Calculated properties

1. 1T-TaS2 (P-3m1): DFT-LDA (remark: without LO-TO splitting) top optical phonon 380 cm⁻¹ [measured: TaS2 (2H, P63/mmc): highest zone-centre phonon 404 cm⁻¹ (single crystal, 300 K, Raman spectroscopy)]
2. Cr₇Ge (Pm-3), +1% (001) biaxial strain, out-of-plane dimension fixed: GGA-PBEsol density of states within about 0.2 eV of the Fermi level 0.925 states/eV per atom, energy relative to the unstrained cell 4.490 meV/atom, mean in-plane stress, positive in tension 6.000 GPa
3. AgLu₃O₆ (P-1): WC calculated band gap 0.84 eV
4. K2Pb2O3 (I213): evGW0@PBEsol calculated band gap 2.58 eV
5. InAuTe₂ (P1), -0.8% biaxial strain parallel to (001): HSE06 hybrid DFT calculated smallest direct gap 1.776 eV, energy relative to the unstrained cell 0.678 meV/atom, mean in-plane stress, positive in tension -0.424 GPa
6. SnZr (Cmcm): HSE06 hybrid DFT (remark: without LO-TO splitting) top optical phonon 216 cm⁻¹
7. ordered Ca₂SnTe₁.₅Se₁.₅ (C2/m): r2SCAN meta-GGA (remark: doubtful) mean electron mass 0.30 electron masses
8. CaNiZn (Imma): AM05 (remark: doubtful: it includes the strain energy of another functional's geometry) energy of formation -0.18 eV per atom
9. ordered LiBa₀.₅Sr₀.₅P (P-3m1): N12 elastic Debye temperature 351.8 K
10. Mo₂Zr₃TiC₃ (P3m1): MACE-MPA-0 (machine-learned potential) (remark: without LO-TO splitting) top optical phonon 464 cm⁻¹
11. PbBaTe₂ (R-3m): GGA-PBEsol elastic Debye temperature 170.8 K
12. vanadium diboride (VB₂) (R-3m): GGA-PBEsol volume 8.7 Å³ per atom [measured: VB2 (P6/mmm): volume 7.82 Å³/atom (diffraction)]
13. ordered ScIn₀.₅Ga₀.₅O₃ (P-3m1), uniaxial strain ε = -2% along [0001]: SG4 volume 12.0 Å³ per atom
14. Au₄PtBa (Cmmm), at p = 1 GPa: HISS volume 21.3 Å³ per atom
15. MgBa₂O₃ (P-3m1): GGA-PBEsol mean electron mass 0.56 electron masses
16. GeSc₄STe₆ (P-3m1): rVV10 calculated band gap 0.17 eV